Computed values

formula; space group; system; functional; remark; result; experiment
ThNa₂Rb₂O₄; C2/m; -; r2SCAN; -; conduction-band effective mass 0.56 mₑ; -
SnGa₂AuSr; Imm2; -; BLYP; -; average volume per atom 26.2 Å³/atom; -
MoCr₂Nb₂Ta; Cmmm; -; PBEsol; -; lowest zone-center optical phonon frequency (negative if imaginary) 68.47 1/cm; -
Ga₄HgP₄Te; R3m; -; PBEsol; -; average volume per atom 22.4 Å³/atom; -
GaPdMg; P6̄m2; -; PBEsol; -; "elastic constant C13 47.10 GPa; elastic constant C33 134.8 GPa; elastic constant C44 31.34 GPa; Drude plasma energy ħω_p averaged over directions 6.385 eV; in-plane Drude plasma frequency 7.058 eV; free-carrier plasma energy in the c direction 4.762 eV"; -
RuHf₂Zr; P4mm; -; rev-vdW-DF2; -; "near-Fermi-level density of states (DOS, window half-width ≈ 0.2 eV) 1.062 states/eV per atom; mean carrier speed at the Fermi energy 3.450 10⁵ m/s"; -
Zr3FeO; Pm-3m; -; BLYP; not the ground state; magnetization M 0.48 μ_B/atom; -
NiPt₂Mg; Cmmm; -; r2SCAN+SOC; -; theoretical band-gap energy 0.00 eV; -
Mo₃NbTa₂; R3̄m; -; OFR2; -; average volume per atom 17.1 Å³/atom; -
LiCsSeO₄; F4̄3m; -; PBEsol; without LO-TO splitting; highest optical phonon frequency at Γ 886 1/cm; -
GaP; P-6m2; -; PBEsol; -; average volume per atom 17.0 Å³/atom; GaP (F-43m): volume = 20.24 Å³/atom (diffraction)
Sc₃YS₄; Pm3̄m; -; PBEsol; -; bulk modulus 108 GPa; -
Ga₂Rb₂Br₅Cl; P1; -; PBEsol; -; "direction-averaged optical dielectric constant 3.045; long-wavelength index of refraction (isotropic average) 1.745"; -
PbSn5Se6; C2/m; +2.4% shear strain between [001] and [010]; PET-OMat-S (machine-learned potential); without LO-TO splitting; highest optical phonon frequency at Γ 135 1/cm; -
Ga₃InBa; I4̄m2; -; PBEsol; -; E_f -0.45 eV per atom; -
MgCaRh2Ge2; P4mm; -; PBEsol; -; bulk modulus 80 GPa; -